formula, space group, system, experiment, theory, volume [Å³ per atom]
hexagonal PdNi, P-6m2, under biaxial strain of +1.5% in the (10-10) plane, -, CHGNet 0.3.0 (machine-learned potential), 14
tetragonal LaBiAl2O6, I-42m, +1.5% uniaxial deformation along [100], -, DFT-PBEsol, 11
hexagonal Pd4GeSi, P-6m2, under an applied pressure of 2.5 GPa, -, AM05, 14
hexagonal AgTiAl2, P-6m2, -, -, AM05, 16
rhombohedral ZrCoGe2Si2, R3m, -, -, PW91, 17
TiNbRu2, P4/mmm, -, -, MS2, 15
monoclinic PtNi2GeSi2, Pm, -, -, PET-OMat-S (machine-learned potential), 13
trigonal InGa2As2Sb, P3m1, under biaxial strain of +3% in the (0001) plane, -, MACE-MPA-0 (machine-learned potential), 29
hexagonal Ga4Te3Se, P-6m2, -, -, PET-MAD-S 1.6+D3(BJ) (machine-learned potential), 29
Ge6SSe2Te3, C2, +0.5% biaxial strain in the (001) plane, -, MACE-MPA-0 (machine-learned potential), 26
tetragonal HgBa2CuO4, P4/mmm, under biaxial strain of +1.5% in the (001) plane, -, MACE-MPA-0 (machine-learned potential), 19
hexagonal Ni6BSi2, P-62m, -, volume 10.38 Å³/atom (diffraction), DFT-PBE, 10
rhombohedral HfTa4W2C7, R3m, under biaxial strain of +0.75% in the (0001) plane, -, DFT-PBEsol, 11
monoclinic Hf2ZrCN2, C2, Imm2 ordering, -, PET-OMAD-S (machine-learned potential), 12
orthorhombic SnGe3O8, Immm, +0.8% uniaxial deformation along [010], -, PET-OMat-S+D3(BJ) (machine-learned potential), 10
rhombohedral NiCu2Al, R-3m, +1.5% uniaxial deformation along [0001], -, DFT-PBEsol, 12